DFT-r2SCAN predicts that strontium pyrotantalate (Cmc2₁) ((001) plane strained biaxially by +2%) has a lattice constant a of 4.044 Å, a lattice constant b of 27.90 Å, a lattice constant c of 5.635 Å, a density of 6.779 g/cm³, a mean distance to the nearest neighbour of 2.059 Å and a shortest distance from Sr to its first shell of neighbours of 2.509 Å. In experiments on Sr2Ta2O7 (Cmc21), a = 3.94, b = 27.15, c = 5.692 Å (diffraction, on the paper's own axes).
MACE-MPA-0 (machine-learned potential) gives Mn3Al4 (Immm) (remark: without LO-TO splitting) a top optical phonon of 426 cm⁻¹.
WC gives Ca₂NiGa₃Al₄ (P4̄m2) an energy of formation of -0.35 eV per atom.
r²SCAN+D3(BJ) predicts that C₃H₅N₉ (P1̄) (pressurized to 3 GPa) has a volume of 8.4 Å³ per atom. In the lab, C3H5N9 (P-1) at ambient pressure shows a volume of 9.92 Å³/atom (150 K, diffraction).
r²SCAN-L predicts that Ta₂CoIrGe₂ (Pmc2₁) (+2.4% biaxial strain parallel to (100), zero out-of-plane strain) has a theoretical band gap of 0.00 eV.
DFT (LDA) gives Sc₂CuGa₃ (P3m1) a density of states within about 0.2 eV of the Fermi level of 0.238 states/eV per atom.
DFT-r2SCAN predicts that Cu₂HgGa₂S₅ (Cm) (with the lattice vectors of Cu₂HgIn₂S₅) has a mean distance to the nearest neighbour of 2.363 Å and a mean distance from the Ga site to its 4 nearest neighbours of 2.379 Å.
RPA@r²SCAN gives Sc2H2FBr3 (P3m1) an energy of formation of -1.81 eV per atom.
vdW-DF-C09 predicts that caesium hexachlorotantalate (C2/m) (remark: doubtful: it relaxed to a cell whose proportions differ from the given one's by over 8%) has a volume of 28.4 Å³ per atom.
mTASK predicts that C₆H₄F₄Br₂N₂ (P1̄) (with the lattice vectors of C₆H₄F₄I₂N₂) has a theoretical smallest direct gap of 4.565 eV.
DFT-PBEsol predicts that RbOsF6 (R-3m) has a volume of 16.6 Å³ per atom.
WC predicts that LaPd₂GeSb (P4/nmm) has a volume of 20.9 Å³ per atom.
PET-OMat-S (machine-learned potential) predicts that IrNi₆AgAl₈ (Cmmm) (remark: without LO-TO splitting) has a top optical phonon of 365 cm⁻¹.
DFT-PBEsol gives indium(II) telluride (Fm3̄m) (ε_[110] = -1%, uniaxial) a reflectance at 589 nm of 54.19 %, a refractive index at 589 nm of 4.762, an extinction coefficient at 589 nm of 2.895, a refractive index at 193 nm of 1.205 and an extinction coefficient at 193 nm of 2.227.
DFT-PBEsol predicts that Zr₅TiGa₂C₂ (Amm2) has an energy of formation of -0.72 eV per atom.
rVV10 gives silicon(IV) chloride (I4̄3m) (pressurized to 0.5 GPa) a volume of 29.8 Å³ per atom.